Tl2SeO4 (space group Pnma) | LDA (remark: it relaxed far from the starting structure) | lattice parameter along the a axis: 7.658 Å | unit cell dimension b: 5.659 Å | unit-cell parameter c: 11.177 Å [lab value: a = 7.927, b = 6.086, c = 10.934 Å (291 K, diffraction, on the paper's own axes)]
CaV2O6 (calcium metavanadate) (space group C2/m, no. 12) | r²SCAN | ion-clamped dielectric constant: 3.74
Sm2Mn3Sb4S12 (space group C2/m, no. 12) | SCAN | enthalpy of formation: -0.98 eV atom⁻¹
CsDyZnTe3 (space group Cmcm, no. 63) | HSE06 | lattice parameter along the a axis: 4.426 Å | unit cell dimension b: 17.214 Å | unit-cell parameter c: 11.699 Å [lab value: a = 4.384, b = 16.709, c = 11.619 Å (153 K, diffraction, on the paper's own axes)]
Na2In2SiS6 (space group Cc) | BLYP | enthalpy of formation: -0.91 eV atom⁻¹
Nowotny chimney-ladder Mn15Si26 | GGA-PBEsol | enthalpy of formation: -0.52 eV atom⁻¹
otavite (cadmium(II) carbonate) | optB88-vdW | polycrystalline shear modulus G: 34.4 GPa | E_iso: 92.4 GPa | polycrystalline Poisson's ratio ν: 0.345 | elastic stiffness constant C11: 182 GPa | elastic stiffness constant C12: 94.4 GPa | elastic stiffness constant C13: 76.0 GPa
orthorhombic caesium lead bromide, r2SCAN+rVV10 optimized structure | r2SCAN+rVV10 with independent particles and HSE06's gap, where absorption reaches 1 per μm | computed optical gap: 2.73 eV
Li2WO4 (dilithium tungstate) (space group R-3, no. 148) | PBE+U | average volume per atom: 14.1 Å^3/atom [lab value: volume 13.61 Å³/atom (diffraction)]
CdI2-type magnesium diiodide | revPBE+D3 | enthalpy of formation: -1.08 eV atom⁻¹ [lab value: formation enthalpy -364.1 kJ/mol (quoted from a thermochemical compilation)]
Be (beryllium) (space group P6_3/mmc, no. 194) | BEEF-vdW | bulk elastic modulus: 125 GPa [lab value: bulk modulus 110 GPa (hcp, 298 K, annealed)]
tetragonal silver gallium disulfide | HSEsol (remark: without LO-TO splitting) | maximum zone-center phonon frequency (no LO-TO splitting): 372 cm⁻¹ [lab value: highest zone-centre phonon 368.3 cm⁻¹ (E(TO) mode)]
AuI (aurous iodide) (space group P4_2/ncm, no. 138) | HSE06 | computed E_g (direct): 3.64 eV
rock-salt YbSe (space group Fm-3m) | AM05 | average volume per atom: 23.6 Å^3/atom [lab value: volume 22.67 Å³/atom (diffraction)]
Cs2In2(Te4O10)(TeO3)2 (space group P-1, no. 2) | BLYP | lattice parameter along the a axis: 5.972 Å | unit cell dimension b: 8.207 Å | unit-cell parameter c: 11.660 Å | α: 79.47 degrees | beta: 89.65 degrees | unit cell angle ∠(a, b): 71.82 degrees
cubic caesium silver bismuth bromide | r2SCAN+D4 | enthalpy of formation: -1.29 eV atom⁻¹
Fe3C-type Pd3Si | r²SCAN | cohesive energy (E_c): 4.84 eV atom⁻¹
Li2Pt3B (space group P4332) | RPBE | enthalpy of formation: -0.58 eV atom⁻¹
Mo2S3 (molybdenum(III) sulfide) (space group P2_1/m, no. 11) | PBE0 | average volume per atom: 16.3 Å^3/atom [lab value: volume 16.48 Å³/atom (diffraction)]
zinc-blende copper monoiodide | HSE06+D3 | lattice parameter along the a axis: 5.965 Å [lab value: a = 6.04 Å (zincblende (B3), 298 K)]
CoCO3 (space group R-3c) | r2SCAN+rVV10 | spin magnetic moment of Co: 2.58 μB
Zn2GeO4 (zinc orthogermanate) (space group R-3, no. 148) | vdW-DF2 | enthalpy of formation: -1.71 eV atom⁻¹
La5Si3 (space group I4/mcm, no. 140) | r2SCANh | lattice parameter along the a axis: 8.035 Å | unit-cell parameter c: 14.002 Å [lab value: a = 7.976, c = 14.107 Å (diffraction)]
inverse spinel magnesium thioindate (space group Imma, no. 74) | LAK (remark: in the model cell's axes, which needn't be the real crystal's) | elastic stiffness constant C11: 130 GPa | elastic stiffness constant C12: 35.2 GPa | elastic stiffness constant C13: 63.0 GPa | elastic stiffness constant C33: 98.3 GPa | elastic stiffness constant C44: 43.9 GPa | elastic stiffness constant C66: 17.2 GPa
EuB6 (europium hexaboride) (space group Pm-3m, no. 221) | AM05 (remark: in its own antiferromagnetic order) | magnetic moment: 0.00 μB/atom [lab value: net moment 1 μB/atom]
NaH3Se2O6 (sodium trihydrogen selenite) (space group P2_1/c, no. 14) | rVV10 | average volume per atom: 11.8 Å^3/atom
C15 ZrCo2 (space group Fd-3m) | HSE06+D3 | spin magnetic moment of Zr: 0.49 μB | spin magnetic moment of Co: 1.99 μB
GdAg2 (space group I4/mmm) | AM05 (remark: in its own antiferromagnetic order) | magnetic moment: 0.00 μB/atom
YAB (yttrium aluminium borate) | HSE06 | bulk elastic modulus: 204 GPa
rhombohedral bismuth iron oxide (space group R3c, no. 161) | revPBE+D3 | average volume per atom: 12.4 Å^3/atom [lab value: volume 12.48 Å³/atom (diffraction)]
CoSb3 (space group Im-3) | HSE06 | Debye temperature T_D: 348 K [lab value: Debye temperature 307 K (skutterudite, 298 K, from elastic constants, 99.5% dense)]
LiMnPO4 (lithium manganese(II) phosphate) (space group Pnma, no. 62) | BLYP | average volume per atom: 11.3 Å^3/atom [lab value: volume 10.81 Å³/atom (diffraction)]